| crystal | symmetry | functional | remark | result | measured |
|---|---|---|---|---|---|
| 1T-PtSe2 | P-3m1 | r2SCAN+rVV10 | - | E_form -0.4 eV per atom | - |
| spinel Co2TiO4 | Fd-3m | r2SCAN+U | - | energetic preference for ferromagnetism over the lowest-lying alternative ordering 5 meV per magnetic atom | - |
| LiCuS | P4/nmm | r2SCAN+rVV10 | - | density 4.00 g/cm^3; signed distance to the hull of all other phases (positive above) 60 meV atom⁻¹; cohesive energy of the solid 3.75 eV per atom | - |
| Mg(OH)Cl (magnesium hydroxychloride) | P2_1/m | rev-vdW-DF2 | - | density 2.26 g/cm^3 | - |
| TiOF (titanium(III) oxyfluoride) | Pmmn | r2SCAN+rVV10 | - | E_form -3.4 eV per atom | - |
| cryolite-type sodium aluminum hexahydride | - | GGA-PBE | - | density 1.47 g/cm^3; signed distance to the hull of all other phases (positive above) -11 meV atom⁻¹; cohesive energy of the solid 2.21 eV per atom | density = 1.455 g/cm³ |
| K5Mo3Re8O31 | Amm2 | r²SCAN | the magnetic order is undecided | energetic preference for ferromagnetism over the lowest-lying alternative ordering -3 meV per magnetic atom | - |
| cubic thallium iodide | - | r2SCAN+rVV10 | - | E_form -0.7 eV per atom | TlI (Cmcm): formation enthalpy = -123.8 kJ/mol (298 K) |
| HfFe4Co | F-43m | r²SCAN | - | E_form -0.1 eV per atom | - |
| LuMg | Fd-3m | r²SCAN | - | volume per atom 26 Å3/atom | LuMg (Pm-3m): volume = 25.89 Å³/atom (diffraction) |
| CoNiSi4 | P4/mmm | r²SCAN | - | E_form -0.4 eV per atom | - |
| Rb3Ru2F9 | R3m | r2SCAN+rVV10 | - | volume per atom 16 Å3/atom | - |
| Ru2Si | I4/mmm | r²SCAN | - | calculated band gap 0.0 eV | - |
| Na2SnS3 | Cc | r²SCAN | - | density 2.87 g/cm^3; cohesive energy of the solid 3.32 eV per atom | Na2SnS3 (α (low-temperature), monoclinic, C2/c): density = 3.43 g/cm³ (calculated from X-ray cell) |
| UO3 (uranium trioxide) | P6_3/mmc | r2SCAN+rVV10 | - | total magnetic moment per atom 0.0 μ_B/atom | - |
| HfI2Cl | Amm2 | HSE06 | - | calculated band gap 1.0 eV | - |
| monoclinic yttrium oxytungstate | - | r²SCAN | - | volume per atom 12 Å3/atom | Y2WO6 (P212121): volume = 12.98 Å³/atom (diffraction) |
| AgCd | I4/mcm | r²SCAN | - | volume per atom 19 Å3/atom | AgCd (Pm-3m): volume = 18.46 Å³/atom (diffraction) |
| IrPS | Pca2_1 | GGA-PBE | - | rigidity modulus 124.8 GPa; elastic modulus (E) 307 GPa | - |
| CePO4 (cerium phosphate) | Cmcm | r2SCAN+U | the magnetic order is undecided | largest site-resolved magnetic moment 0.95 μ_B; magnetic polarization J 0.00 T; energetic preference for ferromagnetism over the lowest-lying alternative ordering 0.0 meV per magnetic atom | - |
| Na2Ac2V3O10 | I4/mmm | r2SCAN+U | - | largest site-resolved magnetic moment 0.76 μ_B; energetic preference for ferromagnetism over the lowest-lying alternative ordering -46 meV per magnetic atom | - |
| SnAs2S | Pmn2_1 | HSE06 | - | calculated smallest valence-to-conduction band separation at the same k-point 0.53 eV | - |
| Hf3Zr5Si8O32 | P2 | r²SCAN | - | E_form -3.4 eV per atom | - |
| Ag2BiSbSe4 | R-3m | r2SCAN+rVV10 | - | volume per atom 24 Å3/atom | - |